formula & symmetry & system & theory & volume per atom [Å^3/atom] & expt. \\
\hline
AgAlTe2 & P-4m2 & at 1 GPa & DFT (PBE) & 30.7 & AgAlTe2 (I-42d) at ambient pressure: volume = 29.31 Å³/atom (diffraction) \\
MnCuAl2 & P4/mmm & - & DFT (PBE) & 13.2 & - \\
CuAu-I-type MnIr & - & -1.2% (110) biaxial strain & SevenNet-l3i5 (machine-learned potential) & 12.8 & unstrained MnIr (P4/mmm): volume = 13.53 Å³/atom (diffraction) \\
InGa5P3As3 & Cm & -0.75% biaxial strain in the (001) plane & DFT (r2SCAN) & 22.3 & - \\
Al2Sc2C2Si & R3m, #160 & - & DFT (PBEsol) & 16.0 & - \\
CrTaN2 & Pmm2, #25 & - & MACE-MPA-0 (machine-learned potential) & 9.7 & - \\
TiSi & Cmmm, #65 & - & revPBE & 14.9 & - \\
In2Sc2YN5 & R3m, #160 & R3m configuration, 12% heteroatomic pairs & DFT (PBEsol) & 12.4 & - \\